Calculated properties

[DFT-r2SCAN] AgCoBa2C (space group P4/mmm): atomic volume = 25.0 A^3/atom
[TM] TiV2CN2 (space group I4mm): atomic volume = 9.1 A^3/atom
[DFT-PBEsol] NaO2F2 (space group C2/m): atomic volume = 13.2 A^3/atom
[rVV10] orthorhombic CuGeO3, -1% biaxial strain in the (001) plane (remark: not the ground state): atomic volume = 12.2 A^3/atom; vs measured: unstrained CuGeO3 (Pmma): volume = 11.95 Å³/atom (diffraction)
[PET-OMAD-S (machine-learned potential)] ordered Mg0.4Zn0.6S (space group I-4m2): atomic volume = 20.5 A^3/atom
[GFN1-xTB (tight binding)] SiGe (space group P63mc): atomic volume = 23.1 A^3/atom
[r2SCAN+rVV10] perovskite MgGeO3: atomic volume = 9.1 A^3/atom; vs measured: MgGeO3 (C2/c): volume = 10.88 Å³/atom (293 K, diffraction)
[DFT-PBEsol] Ba2Ag6AlGa3 (space group P-6m2): atomic volume = 21.2 A^3/atom
[DFT-r2SCAN] Sr2Sn (space group Fm-3m), at 2 GPa: atomic volume = 40.1 A^3/atom; vs measured: Sr2Sn (Pnma) at ambient pressure: volume = 37.95 Å³/atom (diffraction)
[HSEsol] Sr2Ni2InSn5 (space group Amm2): atomic volume = 23.6 A^3/atom
[DFT-HSE06] CoB2O4 (space group C2/c) (remark: not the ground state): atomic volume = 7.9 A^3/atom
[PET-OMat-S (machine-learned potential)] Ga2Se2Te (space group I41md), +4.5% biaxial strain in the (100) plane: atomic volume = 32.5 A^3/atom; vs measured: unstrained Ga2Se2Te (I41md): volume = 28.26 Å³/atom (diffraction)
[OFR2] NiLaP (space group I41md): atomic volume = 18.7 A^3/atom
[DFT-PBEsol] VTi2Ge6 (space group C222): atomic volume = 15.0 A^3/atom
[DFT-HSE06] C11b AlCr2, -1% uniaxial strain along [100]: atomic volume = 12.1 A^3/atom
[PET-OMat-S (machine-learned potential)] In3GaAs4 (space group P-4m2): atomic volume = 28.1 A^3/atom
[DFT-PBEsol] Al5GaP5As (space group Cm), +2% biaxial strain in the (001) plane: atomic volume = 21.4 A^3/atom
[DFT-PBEsol] wurtzite BeTe: atomic volume = 22.1 A^3/atom
[DFT-PBEsol] In3Ti4 (space group P6/mmm): atomic volume = 18.5 A^3/atom
[r2SCAN+D3(BJ)] AuAgN4Te2 (space group P-1): atomic volume = 26.2 A^3/atom
[PET-MAD-S 1.6 (machine-learned potential)] Cd6Se3TeS2 (space group P31m): atomic volume = 28.6 A^3/atom
[PET-MAD-S 1.6 (machine-learned potential)] AlInSrSe4 (space group P4/nbm): atomic volume = 28.9 A^3/atom
[r2SCAN+SOC] CaLaPtCu (space group P3m1): atomic volume = 25.1 A^3/atom
[DFT-r2SCAN] InAl5PAs5 (space group Pmm2), at 4 GPa: atomic volume = 22.2 A^3/atom
[MACE-MPA-0 (machine-learned potential)] NiNbSi (space group P-62m): atomic volume = 13.6 A^3/atom
[DFT-PBEsol] HgRh2NiC (space group P4/mmm): atomic volume = 12.7 A^3/atom
[DFT-r2SCAN] AlB4P4Sb (space group I-4): atomic volume = 14.4 A^3/atom
[DFT-HSE06] Ti2VNi (space group P4/mmm): atomic volume = 14.0 A^3/atom
[DFT-PBEsol] PbLiSb (space group P4/nmm): atomic volume = 25.0 A^3/atom
[DFT (LDA)] Ni2In-type SrF2 (space group P63/mmc): atomic volume = 13.0 A^3/atom; vs measured: SrF2 (Fm-3m): volume = 15.54 Å³/atom (diffraction)
[DFT-r2SCAN] PtW (space group Pmma): atomic volume = 15.2 A^3/atom
[DFT-r2SCAN] In3Te2S2 (space group C2/m): atomic volume = 26.8 A^3/atom